First-principles data

Formula, Symmetry, Functional, Atomic volume [Å^3/atom], observed
Y2ZnO4, Fd-3m, r2SCAN, 14.2, -
CaLaZnAl, #216, r2SCAN, 26.4, -
Ca10Al6Si13N30, #1, r2SCAN, 11.7, -
Sc5Rh4Cu, P4/mmm, r2SCAN, 16.6, -
Sc4Se2S, #65, r2SCAN, 21.2, -
Ca3MgZn3, #11, r2SCAN, 27.2, -
CsTl5Bi2, #71, r²SCAN+rVV10, 35.7, -
Na2LiCrF6, #14, r²SCAN+U, 10.9, -
AgZnCrF6, #163, r²SCAN+U, 13.7, -
Ag2PtF8, #12, r2SCAN, 13.7, -
Pt9AuGa2, #123, r2SCAN, 15.2, -
Ti2Sb, #129, r2SCAN, 19.1, -
Sr2RhIr3, #166, r2SCAN, 19.0, -
Y2MgRh2, #71, r2SCAN, 20.8, -
Mg2Pd5Al, Pbam, r2SCAN, 14.9, -
Sc2Rh6B, Fm-3m, r2SCAN, 14.0, -
Sr5Ag4In, #123, r2SCAN, 30.4, -
Sr2MgRh3Zn4, #115, r2SCAN, 19.5, -
Rb2PuTe3, #12, r²SCAN+rVV10, 40.3, -
FeBr2·4H2O, #14, r²SCAN+U+rVV10, 11.4, -
Sr2Rh4Bi3, #64, r2SCAN, 22.2, -
HfZrTiNi2Pd2As4, #6, r2SCAN, 16.6, -
C16H11N3, #2, r²SCAN+rVV10, 9.4, "volume 9.89 Å³/atom (293 K, diffraction)"
Ti2Ta3W2, #12, r2SCAN, 17.0, -
FrAgCu2Cl4, #23, r²SCAN+rVV10, 28.6, -
FeV(PO4)2, #1, r²SCAN+U, 11.9, -
Sr2Au4Ga3Sb, #115, r2SCAN, 22.5, -
ZrZnGa6, #65, r2SCAN, 17.3, -
BaSrCa2In2, #164, r2SCAN, 37.2, -
Ge11Si18As3, #1, r2SCAN, 21.4, -
CrNi9Sb2, #123, r2SCAN, 12.1, -
Cd2ICl3, #12, r²SCAN+rVV10, 28.2, -